{"formula": "CaB2F8", "sg": "P-3m1", "xc": "mBEEF", "electron effective mass [m0]": 0.86}
{"formula": "CS2", "sg": "Cmce", "xc": "rVV10", "remark": "doubtful", "electron effective mass [m0]": 0.92}
{"formula": "C2H6Zn", "sg": "P21/c, #14", "xc": "TASK", "electron effective mass [m0]": 1.19}
{"formula": "CsBrCl2", "sg": "P63/mmc", "case": "+3% biaxial strain in the (0001) plane, other dimensions held", "xc": "HSE06", "electron effective mass [m0]": 1.40}
{"formula": "C4H10N4Se2", "sg": "P-1", "case": "at 4 GPa", "xc": "rVV10", "electron effective mass [m0]": 1.94}
{"formula": "In2NbVO8", "sg": "P2", "xc": "WC", "electron effective mass [m0]": 2.13}
{"formula": "C10H10Cl4N2Pt", "sg": "C2/m, #12", "case": "at 6 gigapascals", "xc": "r2SCAN+rVV10+SOC", "electron effective mass [m0]": 1.88}
{"formula": "CdSiP2", "sg": "I-42d", "case": "-2.4% uniaxial strain along [110]", "xc": "mTASK", "electron effective mass [m0]": 0.33}
{"formula": "C7H4Br2O", "sg": "P21/m", "case": "+1.5% biaxial strain in the (010) plane", "xc": "LDA", "electron effective mass [m0]": 4.50}
{"formula": "α-WSnO4", "case": "+4.5% shear, axes [001] and [100]", "xc": "r2SCAN+rVV10", "electron effective mass [m0]": 1.03}
{"formula": "Au3TeSe3Br", "sg": "R3m, #160", "xc": "PBEsol", "electron effective mass [m0]": 0.18}
{"formula": "zinc-blende CdSe", "sg": "F-43m, #216", "case": "+2.4% (110) biaxial strain, out-of-plane dimension fixed", "xc": "PBEsol", "electron effective mass [m0]": 0.04, "measured": "CdSe (F-43m): electron mass 0.119 m_e (film, doped, 10.5 nm, 4.2 K, cyclotron resonance)"}